Simulation summary

SnSb2Se2Te2, two-dimensional (2D) nanosheet
functional: PBEsol+D3(BJ)
computed E_gap: 0.45 eV

MnCrNi2As2 in Pmm2, 1 + 1 superlattice
functional: PET-OMat-S (machine-learned potential)
Hill shear modulus: 26.10 GPa
aggregate Young's modulus Y (VRH): 72.54 GPa
highest zone-center phonon frequency of the computed cell: 295.9 cm-1

ordered Zr0.5Hf0.5Ge in Pmmm
functional: PBE
mass per unit volume: 8.985 g/cc
mean nearest-neighbour (NN) spacing: 2.758 angstrom
a-axis length: 3.830 angstrom
unit-cell parameter b: 3.968 angstrom
unit-cell parameter c: 5.046 angstrom
mean bond length at the Hf site for 4-fold coordination: 2.758 angstrom

hexagonal Na3P in P6_3/mmc
functional: PBEsol
average volume per atom: 23.0 A^3/atom
expt.: volume = 23.32 Å³/atom (165 K, diffraction)

HgGeN2 in P3m1
functional: PBE
remark: doubtful: it includes the strain energy of another functional's geometry
formation energy from the elements: 0.67 eV/atom

Co2Ir2NiCu3 in P2, 1 + 1 superlattice
functional: PBE
density of states N(E) averaged over approximately E_F ± 0.4 eV: 1.114 states/eV per atom
degree of spin polarisation around E_F: -43.00 %
largest local magnetic moment (spin contribution): 1.773 μ_B

MoNiCuIr in Pmmm
functional: PBE
average volume per atom: 13.3 A^3/atom

ZrSnS2TeSe in P3m1, 1 + 1 superlattice
functional: LDA
average volume per atom: 24.1 A^3/atom

cristobalite-like GeSe2 in I-42d
functional: PET-OMat-S (machine-learned potential)
formation energy from the elements: -0.26 eV/atom
expt.: GeSe2 (phase not stated): formation enthalpy = -93.2 kJ/mol (298.15 K)

ordered In0.5Ga0.5O, two-dimensional (2D) nanosheet, two layers, turned 180°, O over a hollow
functional: optB88-vdW
remark: doubtful: the smearing may have much effect on the result
computed lowest direct band-gap energy E_dir: 0.857 eV

FeB in Pnma
functional: PBE
computed E_gap: 0.00 eV
expt.: band gap = 0 eV (a metal, no gap)

SnO2, sheet, two layers, turned 180°, O over O
functional: PBE+D3(BJ)
a-axis length: 3.213 angstrom
mean nearest-neighbour (NN) spacing: 2.115 angstrom
vertical height h between the lowest and highest atoms: 7.238 angstrom
center-to-center interlayer distance: 5.203 angstrom

ordered Sn0.5Si0.5O2 in F-43m
functional: LDA
formation energy from the elements: -2.03 eV/atom

TiReS2TeSe in P3m1, 1 + 1 superlattice
functional: r2SCAN+rVV10
remark: doubtful: it includes the strain energy of another functional's geometry
formation energy from the elements: -0.66 eV/atom

BN, two-dimensional (2D) nanosheet, two layers, turned 180°, N over B
functional: LDA
ionization energy: 6.16 eV

MnPtTeSe in Pma2, 2 + 2 superlattice
functional: r2SCAN
density of states N(E) averaged over approximately E_F ± 0.4 eV: 0.521 states/eV per atom
degree of spin polarisation around E_F: -10.91 %
largest local magnetic moment (spin contribution): 3.782 μ_B